First-principles data

MnO4Se (Pnma), (100) surface plane by HSE06, as a correction to r2SCAN+U+rVV10 (remark: about 0.9 eV more on a face of like energy; a learned potential puts a cut that couldn't be used 0.15 J/m² lower) -> HSE06 depth of the valence band maximum below the vacuum level 7.16 eV, HSE06 electron affinity of the most stable surface 3.53 eV
GaLaSe2 (Pmc21), (110) surface plane by HSE06, as a correction to r2SCAN+rVV10 (remark: about 0.6 eV more on a face of like energy) -> HSE06 depth of the valence band maximum below the vacuum level 3.49 eV, HSE06 electron affinity of the most stable surface 2.73 eV
alpha-Fe2O3 (R-3c), (01-12) surface plane by HSE06, as a correction to r2SCAN+U+rVV10 (remark: about 0.8 eV less on a face of like energy) -> HSE06 depth of the valence band maximum below the vacuum level 6.91 eV, HSE06 electron affinity of the most stable surface 3.50 eV [observed: Fe2O3 (hematite (alpha, corundum type), R-3c): ionisation energy 6.6 eV (film, photoelectron spectroscopy); Fe2O3 (α, R-3c): electron affinity 4.5 eV]
Bi2ClLuO4 (P4/mmm), (001) surface plane by HSE06, as a correction to r2SCAN+rVV10 -> HSE06 depth of the valence band maximum below the vacuum level 7.32 eV, E_vac − EC (HSE06) 4.85 eV
beta-P2Zn, (100) surface plane by HSE06, as a correction to r2SCAN+rVV10 -> HSE06 depth of the valence band maximum below the vacuum level 4.73 eV, HSE06 electron affinity of the most stable surface 3.28 eV
DyKTe2 (R-3m), (10-14) surface plane, atoms: as cut by HSE06, as a correction to r2SCAN+rVV10 (remark: 4f levels left out) -> HSE06 depth of the valence band maximum below the vacuum level 4.64 eV, E_vac − EC (HSE06) 2.72 eV
Mg2TeBr2 (R-3m), (0001) surface by HSE06, as a correction to r2SCAN+rVV10 -> HSE06 depth of the valence band maximum below the vacuum level 5.42 eV, HSE06 electron affinity of the most stable surface 3.25 eV
BiCrMgO5 (P21/c), (010) surface plane by HSE06, as a correction to r2SCAN+rVV10 -> HSE06 depth of the valence band maximum below the vacuum level 6.16 eV, HSE06 electron affinity of the most stable surface 4.24 eV
TeZn, (110) surface plane by HSE06, as a correction to r2SCAN+rVV10 -> HSE06 depth of the valence band maximum below the vacuum level 5.59 eV, E_vac − EC (HSE06) 3.16 eV [observed: ionisation energy 5.76 eV ((110) face); TeZn (F-43m): electron affinity 3.53 eV]
B3 MgTe, (110) surface plane, atoms: as cut, against: water by HSE06, as a correction to r2SCAN+rVV10 -> HSE06 depth of the valence band maximum below the vacuum level 5.48 eV, E_vac − EC (HSE06) 1.99 eV
GeMnO3 ilmenite, (0001) surface plane by HSE06, as a correction to r2SCAN+U+rVV10 -> HSE06 depth of the valence band maximum below the vacuum level 4.98 eV, HSE06 electron affinity of the most stable surface 1.40 eV
Ag2PdF4 (I4/mmm), (101) surface by HSE06, as a correction to r2SCAN+rVV10 -> HSE06 depth of the valence band maximum below the vacuum level 7.37 eV, E_vac − EC (HSE06) 4.09 eV